Calculated properties

Compound, Symmetry, Case, Functional, Remark, Volume [Å³/atom], experimental value
TaIr3Ga2, P4/mmm, at 5 GPa, DFT (r2SCAN), -, 14, -
TiIrCuAl5, "P3m1, #156", +1% (0001) biaxial strain, DFT (r2SCAN), -, 15, -
Cu4Hg2SiGeS4Se4, "P1, #1", -0.8% (010) biaxial strain, DFT (r2SCAN), -, 21, -
Cu2Ni3Sn2, "C2/m, #12", -1.5% (001) biaxial strain, DFT (PBEsol), -, 15, -
C40 chromium disilicide, -, -0.75% (0001) biaxial strain, DFT (PBEsol), -, 11, unstrained CrSi2 (P6422): volume 12.02 Å³/atom (diffraction)
MnFePdNi, P2/m, -, DFT (PBEsol), not the ground state, 13, -
ZrNbFe2P2, "Pmn21, #31", -, DFT (PBEsol), -, 13, -
SiGe5O12, "Cm, #8", pressurized to 1.5 GPa, rigid-ion Morse (force field), -, 14, -